{"formula": "hexagonal cadmium(II) telluride", "sg": "P6_3/mmc, #194", "xc": "LDA+SOC", "atomic volume [Å³ per atom]": 26.7, "observed": "CdTe (F-43m): volume 34.01 Å³/atom (diffraction)"}